DFT-LDA run on MgCd3SeS3 (R3m) finished: cell volume per atom = 24 A^3/atom
HSE06 hybrid DFT run on tetragonal Pt3Mg2Ca (P4/mmm, tetragonal) finished: cell volume per atom = 17 A^3/atom
HISS run on orthorhombic FeBa2O3 (Immm, orthorhombic) (remark: doubtful: it relaxed to a cell whose proportions differ from the given one's by over 8%) finished: cell volume per atom = 17 A^3/atom
HSE06 hybrid DFT run on trigonal Ti5WN3 (P3m1, trigonal) finished: cell volume per atom = 12 A^3/atom
SevenNet-0 (machine-learned potential) run on tetragonal NbNaK2Se4 (I-42m, tetragonal) finished: cell volume per atom = 31 A^3/atom
r2SCAN meta-GGA run on Nb2PtNi (I4/mmm) finished: cell volume per atom = 15 A^3/atom
AM05 run on tetragonal Ga2CuLaMg (I-4m2, tetragonal) finished: cell volume per atom = 20 A^3/atom
DFT (PBEsol) run on SnGe2N4 (Imma), +1.5% biaxial strain in the (010) plane finished: cell volume per atom = 11 A^3/atom
r2SCAN+SOC run on tetragonal ScNaFr2Br2Cl4 (I4/mmm, tetragonal) finished: cell volume per atom = 32 A^3/atom
HSEsol run on SrCaCd (P4/nmm) finished: cell volume per atom = 37 A^3/atom
r2SCAN-L run on orthorhombic Pt2Ta (Immm, orthorhombic), at 3 GPa finished: cell volume per atom = 16 A^3/atom [observed: Pt2Ta (Cmcm) at ambient pressure: volume = 15.90 Å³/atom (diffraction)]
r2SCAN-L run on cubic PbGaFe (F-43m, cubic) (remark: not the ground state) finished: cell volume per atom = 20 A^3/atom
HSE06 hybrid DFT run on rock-salt InSe (Fm-3m), +0.75% biaxial strain in the (001) plane finished: cell volume per atom = 25 A^3/atom
HSE06 hybrid DFT run on rhombohedral B7P2Bi3Sb2 (R3m, rhombohedral), at 2.5 GPa finished: cell volume per atom = 17 A^3/atom
HSE06 hybrid DFT run on hexagonal InPd (P63/mmc, hexagonal) finished: cell volume per atom = 20 A^3/atom
r2SCAN+D3(BJ) run on hexagonal AuNb4C2S (P-6m2, hexagonal) finished: cell volume per atom = 14 A^3/atom